Crystal  Space group  Theory  Atomic volume [A^3/atom]  measured
Ga4 P1 Sb3  Amm2, #38  PBEsol  26.3  -
Pd1 S1 Se1  P213, #198  PET-OMAD-S (machine-learned potential)  18.1  -
In1 N2 Sc1  Pmmn, #59  PBEsol  11.9  -
Ge2 Hf1 O8 Sn1  Cm, #8  PBE  12.5  -
rock-salt InSb  Fm-3m, #225  PBEsol  27.5  InSb (F-43m): volume = 33.85 Å³/atom (diffraction)
Hg1 Mg4 S1 Se4  Cm, #8  PET-OMAD-S (machine-learned potential)  25.9  -
Ag1 Au2 In2 Pd5  Pm, #6  PBEsol  16.5  -
Ru3 Si2 V1 Zr3  P-62m, #189  MACE-MPA-0 (machine-learned potential)  16.4  -
As4 Ga3 In1  Cm, #8  PBE  25.2  -
Co3NiCu  Imm2  EAM (force field)  11.2  -
β-Ge3N4  P63/m, #176  PBEsol  12.4  -
Nb2O5  Pmmn  MACE-MPA-0 (machine-learned potential)  14.7  Nb2O5 (C2/c): volume = 11.91 Å³/atom (diffraction)
K1 Ni2 Se2  I4/mmm, #139  BLYP  22.0  volume = 20.49 Å³/atom (diffraction)
As1 Cu1 P1 Pd2  Pmm2, #25  PET-OMAD-S (machine-learned potential)  17.1  -
Co1 Ru1 Si4  P4/mmm, #123  PBE  14.0  -
Cu2 Ni1  Immm, #71  PET-OMat-S (machine-learned potential)  11.4  -
Bi4 Cl3 I1 S4  Pm, #6  SevenNet-0+D3(BJ) (machine-learned potential)  26.4  -
Ge4 S3 Te1  Pm-3m, #221  PBE  22.2  -
Al4 Ni1  I4/m, #87  MACE-MPA-0 (machine-learned potential)  14.5  -
ilmenite-type MgGeO3  R-3  SevenNet-0 (machine-learned potential)  10.1  volume = 9.67 Å³/atom (diffraction)
Co1 Mo1 S2 Se2  Cm, #8  rev-vdW-DF2  18.1  -
Hf1 N2 Ti1  P-3m1, #164  PET-OMat-S (machine-learned potential)  11.1  -
gamma-CuBr  -  PBE+SOC  23.4  volume = 23.09 Å³/atom (diffraction)
RhCu2Ni  Pmm2  PBE  12.3  -
MgZnH3F  Cm  PET-MAD-S 1.6 (machine-learned potential)  9.9  -
Cu2 Ir1 O6 Os1  R-3, #148  PBE  10.7  -
C3 Ge1 Si5 Sn1  Cm, #8  PET-OMat-S (machine-learned potential)  15.1  -
Nb2 O3 Pd1 S3  Cm, #8  PBE+D3(BJ)  15.7  -
TiNbSiGe  Cm  PBE  16.0  -
WZ AlAs  -  SevenNet-l3i5 (machine-learned potential)  23.5  AlAs (F-43m): volume = 22.67 Å³/atom (diffraction)
Al1 Ga2 In1 O6  R3, #146  MACE-MPA-0 (machine-learned potential)  10.4  -
HfTi2VO8  P2  PET-OMat-S (machine-learned potential)  12.3  -